DFT results

| crystal | symmetry | case | method | result | experimental value |
|---|---|---|---|---|---|
| Sc2TiPt3 | P4/mmm | - | DFT-r2SCAN | magnetic moment 0.00 μ_B/atom | - |
| Ru3NbY2 | P63/mmc, #194 | - | linear response in PBEsol | EPC constant λ 1.02 | - |
| Sb2SeI | R-3m | - | rev-vdW-DF2 | E_form -0.21 eV atom⁻¹ | - |
| NaCl-type yttrium monophosphide | - | - | DFT-r2SCAN | minimum over directions of the r2SCAN phonon-limited resistivity ρ at room temperature 34.50 μΩ·cm | - |
| CaRbAs | P4/nmm, #129 | temperature: 300 | Boltzmann equation in PET-MAD (on a structure that the potential relaxed and DFT didn't) | phonon mean free path at which the normalized cumulative κL reaches 0.5 (BTE with an MLFF, T = 300 K) 4.1 nm | - |
| Cu3Pd2Sr | P6/mmm, #191 | - | DFT-PBEsol | lowest principal resistivity ρ_min at room temperature (phonon scattering only) 7.14 μΩ·cm; ratio of the resistivity along the least conductive direction to that along the most conductive 1.03; ρph(77 K) from Ziman's resistivity formula 1.29 μΩ·cm; relative temperature coefficient of the electron-phonon resistivity, d(ln ρ)/dT, at room temperature 0.35 % per K; τ_Drude(300 K) 26.9 fs; PBEsol plasma energy 5.01 eV | - |
| NH4SiH2Cl | P-1, #2 | - | r2SCAN+rVV10 | average volume per atom 10.8 Å3/atom | - |
| LaGa2Al2 | I4/mmm | - | DFT-r2SCAN | average volume per atom 20.3 Å3/atom | - |
| Sn2Ir2La | I4/mmm, #139 | - | DFT (LDA) | E_form -0.49 eV atom⁻¹ | - |
| Zn2Ni3Ca | P6/mmm, #191 | - | DFT-r2SCAN | crystal density 6.60 g/cc; energy above the lowest-energy combination of other phases -12 meV per atom; energy of cohesion 3.42 eV atom⁻¹; Fermi-level density of states 0.53 per eV per atom | - |
| ZnLi2F4 | Cmmm, #65 | - | rev-vdW-DF2 | calculated band gap 5.11 eV | - |
| RhLiCs2Br6 | P-3m1, #164 | - | DFT-r2SCAN | high-frequency dielectric constant ε∞ (r2SCAN) 3.65 | - |
| pyrite-type rhodium disulfide | - | - | DFT-PBEsol | calculated band gap 0.00 eV | - |
| LaN2 | C2/c | - | DFT-r2SCAN | magnetic moment 0.00 μ_B/atom | - |
| TlLaCd2Se4 | P-3m1 | - | DFT-r2SCAN | magnetic moment 0.00 μ_B/atom | - |
| β-zirconium nitride chloride | - | - | DFT-HSE06 | calculated minimum vertical gap between the valence and conduction bands 3.17 eV | smallest direct gap = 3.4 eV (at an unstated temperature, by optical absorption) |